DFT results

Within r2SCAN, Be2(BO3)(NO3) (#4) is found to have a cell volume per atom of 10.7 Å³/atom. Within r²SCAN+U, MgTi3O4 (#12) is found to have a crystal density of 4.51 g/cm^3, a formation energy ΔE_cp relative to the most competing phases of 60 meV per atom and a density of states at the Fermi energy of 0.09 per eV per atom. Rh7IrAl8 (#160) was studied in r2SCAN, where its bulk elastic modulus equals 197 GPa. Ti2Nb6O11 (C2/m) was studied in r²SCAN+U, where its calculated VBM–CBM gap equals 0.54 eV. Within r²SCAN+rVV10, AlSiSe (R-3m) is found to have a modulus of rigidity (G) of 24 GPa and a Young's modulus (Y) of 60 GPa. Pa3N4 (#220) was studied in r2SCAN (remark: the magnetic order is undecided), where its magnetic moment equals 0.00 μB/atom. Within r²SCAN+rVV10, InReS3 (#146) is found to have a cell volume per atom of 24.6 Å³/atom. Within r2SCAN, Cu2AgIn3 (#42) is found to have a cell volume per atom of 18.5 Å³/atom. Within r2SCAN, Co3Se4 (#64) is found to have a magnetic moment of 0.39 μB/atom. Within r²SCAN+U, Mn2Fe2OsF15 (Cc) is found to have a crystal density of 4.49 g/cm^3, a formation energy ΔE_cp relative to the most competing phases of 50 meV per atom and a density of states at the Fermi energy of 0.41 per eV per atom. Ni3MnFe2O8 (#74) was studied in HSE06, where its formation energy equals -1.65 eV per atom. HgCd2BeTe4 (I-42m) was studied in r²SCAN+rVV10, where its magnetic moment equals 0.00 μB/atom. Within HSE06, CsAuHg (#62) is found to have a calculated VBM–CBM gap of 1.14 eV. Pd4Te (Fdd2) was studied in r2SCAN, where its bulk elastic modulus equals 136 GPa. The (311) face of FrRb2As (#225) was studied in r2SCAN, where its electron work function equals 1.67 eV. Within r2SCAN, Re5Os4B (#194) is found to have a modulus of rigidity (G) of 220 GPa and a Young's modulus (Y) of 557 GPa. Within PBEsol, L12 ScAl3 (Pm-3m) is found to have a formation energy of -0.47 eV per atom. In the lab, ScAl3 (Pm-3m) shows a formation enthalpy of -174 kJ/mol (L12 ordered cubic, 300 K). The (102) face of La3MnFe2C6 (#38) was studied in r2SCAN, where its surface energy equals 1.31 J/m^2. Sb2TeS2O14 (C2/m) was studied in HSE06, where its calculated smallest direct band-gap energy E_g,dir equals 3.75 eV. Cr2Se3 (#167) was studied in r²SCAN+rVV10, where its largest atom-resolved magnetic moment equals 2.93 μ_B, its μ_0M_s equals 0.71 T and its energy change from FM to the most stable non-FM ordering equals 37.4 meV per magnetic atom. When Cr2Se3 (R-3) is measured, the ordered moment is 2.6 μB (for Cr, 6.5 K, quoted from the magnetic structure study of Adachi et al.). Cu2HfO3 (#5) was studied in r2SCAN, where its formation energy equals -2.07 eV per atom. Within r2SCAN, Y3BO3N2 (#187) is found to have a calculated VBM–CBM gap of 2.94 eV. BaAgAs (#194) was studied in HSEsol, where its magnetic moment equals 0.00 μB/atom. Within HSEsol, Cu4SiTe4 (#17) is found to have a calculated VBM–CBM gap of 0.00 eV. Within r²SCAN+rVV10, W4Sb2Se11 (#1) is found to have a formation energy of -0.47 eV per atom. Within r²SCAN+rVV10, BiNbO3 (#216) is found to have a cell volume per atom of 15.1 Å³/atom. Within derived from the RPA on the volume (on r²SCAN's orbitals), Si3O4N2H2 (#15) is found to have a density calculated in the random-phase approximation of 2.40 g/cm^3. Within r²SCAN linear response, Monte Carlo, Mn5TeCl9 (#18) (transition: Néel) is found to have an antiferromagnetic ordering temperature T_N from linear-response exchange parameters of 138 K. Sc2Co4SnGe (#123) was studied in PBEsol, where its largest atom-resolved magnetic moment equals 0.61 μ_B, its μ_0M_s equals 0.22 T, its Fermi-level spin polarization magnitude equals 90 % and its energy change from FM to the most stable non-FM ordering equals 18 meV per magnetic atom. Within r2SCAN, LaSc3Si3 (#14) is found to have a crystal density of 4.02 g/cm^3, a formation energy ΔE_cp relative to the most competing phases of 39 meV per atom, a cohesive energy (E_coh) of 5.08 eV per atom and a density of states at the Fermi energy of 0.73 per eV per atom. Within r2SCAN, Mn2AlGe2 (#64) is found to have a formation energy of -0.10 eV per atom. Na2TeO3 (#14) was studied in HSE06, where its formation energy equals -1.49 eV per atom. When it is measured, the formation enthalpy is -1003 kJ/mol.